DFT results

Compound; Symmetry; System; Functional; Average volume per atom [A^3/atom]; measured
FrKAgAuTe2; P3m1; 1 + 1 superlattice; MS-B86bl; 36.3; -
tetragonal ZrPdPtSi2; I-4m2; -; DFT-r2SCAN; 16.0; -
SrCaF4; P4/mmm; 1 + 1 superlattice; DFT-PBEsol; 14.6; -
monoclinic ordered AlGaSe1.5S0.5Te; Pm; (2,2) superlattice; DFT-r2SCAN; 28.2; -
trigonal Na2SrSe2; P-3m1; -; DFT-r2SCAN; 27.7; -
orthorhombic Hf2ZrScNb4; Cmm2; (1,1) superlattice; DFT-PBEsol; 19.6; -
orthorhombic ordered Zr0.5Ti0.5TaCo; Cmme; (2,2) superlattice; MACE-MPA-0 (machine-learned potential); 15.9; -
orthorhombic ordered TiCoSi0.5Ge0.5; Pmc21; (4,4) superlattice; DFT-PBEsol; 13.0; -
triclinic ordered CuIn0.5Al0.5STe0.5Se0.5; P1; (2,2) superlattice; DFT-PBEsol; 22.1; -
Rb2CuAuC4; P4/mmm; 2 + 2 superlattice; DFT-r2SCAN; 25.6; -
orthorhombic Ta3FeNi; Cmme; (2,2) superlattice; EAM (force field); 15.0; -
trigonal PdRu; P-3m1; (2,2) superlattice; N12; 14.1; -
monoclinic Sc3Zr; P21/m; -; DFT-r2SCAN; 24.5; -
tetragonal Hf2ZrGeN4O2; P4mm; (2,2) superlattice; DFT-HSE06; 16.2; -
tetragonal W8CoNi; P4/m; (1,1) superlattice; DFT-PBEsol; 14.8; -
trigonal ordered HgSe0.25Te0.75; P3m1; -; Stillinger-Weber (force field); 32.2; -
monoclinic ordered Pd2Al1.5Ga1.5; P2/c; (2,2) superlattice; PET-OMat-S (machine-learned potential); 16.6; -
orthorhombic CoZnSn; Amm2; -; DFT-PBEsol; 16.4; -
trigonal YLuAg2Te4; P-3m1; (2,2) superlattice; DFT-PBEsol; 26.9; -
orthorhombic WRh2Ni; Amm2; -; PET-OMat-S (machine-learned potential); 13.6; -
tetragonal TaNi2; I4/mmm; -; DFT-PBEsol; 12.8; volume 13.23 Å³/atom (diffraction)
MoPdPt; Cmmm; 1 + 1 superlattice; DFT-PBEsol; 14.8; -
Zr2ZnN; Cmcm; -; DFT-PBEsol; 15.2; -
CaNi2GeSi; P4/nmm; -; DFT-PBEsol; 15.3; -